Calculated properties

ordered Ge0.75Si0.25 (space group R-3m, rhombohedral), (0001) plane strained biaxially by +1.5%, remaining dimensions unchanged by PET-MAD-S 1.6 (machine-learned potential) (remark: without LO-TO splitting) -> maximum zone-center phonon frequency (no LO-TO splitting) 455 cm^-1
sellaite (MgF2), (001) biaxial strain, ε = -2.4% by PET-OMAD-S+D3(BJ) (machine-learned potential) (remark: without LO-TO splitting) -> maximum zone-center phonon frequency (no LO-TO splitting) 547 cm^-1 [experiment: unstrained MgF2 (P42/mnm): highest zone-centre phonon 515 cm⁻¹ (polarized Raman scattering at room temperature)]
Ga2Al3P4As (space group Imm2) by MACE-MPA-0 (machine-learned potential) (remark: without LO-TO splitting) -> maximum zone-center phonon frequency (no LO-TO splitting) 434 cm^-1
AlSi2TaO8 (space group I-4m2, tetragonal) by SevenNet-0 (machine-learned potential) (remark: without LO-TO splitting) -> maximum zone-center phonon frequency (no LO-TO splitting) 1043 cm^-1
ordered InP0.5As0.5 (space group P-4m2, tetragonal) by DFT (PBE) (remark: without LO-TO splitting) -> maximum zone-center phonon frequency (no LO-TO splitting) 281 cm^-1
ordered In0.5Ga0.5S (space group I222, orthorhombic) by PET-MAD-S 1.6 (machine-learned potential) (remark: without LO-TO splitting) -> maximum zone-center phonon frequency (no LO-TO splitting) 360 cm^-1
Nb3V3Sn2 intermetallic (space group R32, rhombohedral) by MACE-MPA-0 (machine-learned potential) (remark: without LO-TO splitting) -> maximum zone-center phonon frequency (no LO-TO splitting) 203 cm^-1
cubic CaSnO3 by DFT (PBEsol) (remark: without LO-TO splitting) -> maximum zone-center phonon frequency (no LO-TO splitting) 741 cm^-1
tin selenide SnSe, two-dimensional crystal by DFT (PBE) (remark: without LO-TO splitting) -> maximum zone-center phonon frequency (no LO-TO splitting) 223 cm^-1
hexagonal diamond Si by SevenNet-0 (machine-learned potential) (remark: without LO-TO splitting) -> maximum zone-center phonon frequency (no LO-TO splitting) 413 cm^-1 [experiment: highest zone-centre phonon 516 cm⁻¹ (4-layer polytype, powder, Raman at room temperature)]
SiSe2 (space group Ibam, orthorhombic), (100) biaxial strain, ε = +0.75% by PBE+D3(BJ) (remark: without LO-TO splitting) -> maximum zone-center phonon frequency (no LO-TO splitting) 490 cm^-1 [experiment: unstrained SiSe2 (bulk chain structure of edge-sharing tetrahedra, Ibam): highest zone-centre phonon 515 cm⁻¹ (Raman)]
C11b HfPd2 by DFT (PBE) (remark: without LO-TO splitting) -> maximum zone-center phonon frequency (no LO-TO splitting) 186 cm^-1
NaBS2 (space group R3m) by PET-OMAD-S (machine-learned potential) (remark: without LO-TO splitting) -> maximum zone-center phonon frequency (no LO-TO splitting) 930 cm^-1
MnFeB2 (space group P21/m) by MACE-MPA-0 (machine-learned potential) (remark: without LO-TO splitting) -> maximum zone-center phonon frequency (no LO-TO splitting) 722 cm^-1
Ti2MnFe intermetallic (space group P4/mmm, tetragonal) by MACE-MPA-0 (machine-learned potential) (remark: without LO-TO splitting) -> maximum zone-center phonon frequency (no LO-TO splitting) 322 cm^-1
In6PAs3Sb2 (space group Pmm2, orthorhombic) by PET-MAD-S 1.6+D3(BJ) (machine-learned potential) (remark: without LO-TO splitting) -> maximum zone-center phonon frequency (no LO-TO splitting) 297 cm^-1